DFT results

According to v2-sregTM, the (0001) facet of Ta4Nb3 (space group R-3m) (6.6 Å thick layer) has a theoretical band-gap energy of 0.00 eV.
At the PET-OMAD-S (machine-learned potential) level, CaLaPd4Ga2 (space group P-6m2) shows an elastic constant C44 of 20.08 GPa, a Poisson's ratio (Hill) of 0.346, a polycrystalline P-wave velocity of 3.704 km/s, a transverse sound velocity vt of the polycrystalline aggregate of 1.799 km/s and a ΘD (elastic) of 223.6 K.
At the DFT-LDA level, the (1 0 0) facet of Ag2AlBO4 (space group I-4) (12.0 Å thick layer) (remark: doubtful: it includes the strain energy of another functional's geometry) shows a surface energy σ of 1.62 J/m^2.
According to GGA-PBEsol, the (010) surface of Fe2Pd6Cu (space group Fmmm) (10.9 Å film) has a density of states N(E) averaged over approximately EF ± 0.2 eV of 0.835 states/eV per atom, a spin polarization around the Fermi energy of -54.03 % and a largest on-site spin moment of 3.240 Bohr magnetons.
According to HISS+SOC, the (010) surface of MgCdZn3Te5 (space group Cm) (6.6 Å film) has an IP of 5.92 eV.
At the PET-OMat-S (machine-learned potential) level, NbWO4 (space group I41md) (remark: doubtful: it relaxed to a cell whose proportions differ from the given one's by over 8%) shows a volume of 12.7 Å³ per atom.
At the SevenNet-0 (machine-learned potential) level, Sr2AsBr (space group I41/amd) shows an elastic constant C44 of 11.43 GPa, a highest zone-center phonon frequency of the computed cell of 164.9 cm^-1, a Poisson's ratio (Hill) of 0.325, a polycrystalline P-wave velocity of 3.812 km/s, a transverse sound velocity vt of the polycrystalline aggregate of 1.942 km/s and a ΘD (elastic) of 201.9 K.
According to MACE-MPA-0 (machine-learned potential), Cr5WOs2S8 (space group P1) has a volume of 14.4 Å³ per atom.
According to WC, the Pb_Li defect (site 1 of 2) in Föppl-structure LiO (1/36 substitution) has a theoretical largest gap near EF of 1.387 eV and a theoretical ε(lowest unoccupied) − ε(highest occupied) of 0.000 eV. In the lab, undoped LiO (P63/mmc) shows an optical gap of 3.0 eV (powder, 295 K, UV/Vis diffuse reflectance).
According to vdW-DF, the Bi_Se defect (next to 1 Cd, 2 Hg and 1 Zn) in Cd2HgZn3Se6 (space group Cm) (1/18 substitution) (remark: doubtful: it includes the strain energy of another functional's geometry) has a substitution energy of 2.17 eV.
According to PET-OMat-S (machine-learned potential), the V_Sc^0 defect in BaSc2HfO6 (space group Pmc21) (40-atom simulation cell, with respect to the elemental phases) has a formation energy E_f of 11.47 eV.
At the GGA-PBEsol level, the Sn_Ga defect in Ca5GaGe2 (space group I4/mcm) (1/4 substitution) (remark: doubtful: the average over energy may be far from the value at the Fermi level itself, and can even change the other way) shows a density of states N(E) averaged over approximately EF ± 0.4 eV of 0.599 states/eV per atom.
At the N12-SX level, the (0 1 0) facet of Hg2Zn3Se3Te2 (space group Cm) (6.3 Å thick layer) shows an EA of 3.56 eV.
According to HSE, the (1 0 0) facet of ZnInNO (space group Pca21) (11.7 Å thick layer) has an IP of 5.94 eV.
According to HSE, Rb2Na2Pb4SbAs3 (space group Cm) has a CBM effective mass of 0.23 m0.
According to optB88-vdW, a neutral Tc vacancy in TcBr3 (space group Pmmn) (32-atom cell) has a density of states N(E) averaged over approximately EF ± 0.4 eV of 1.027 states/eV per atom.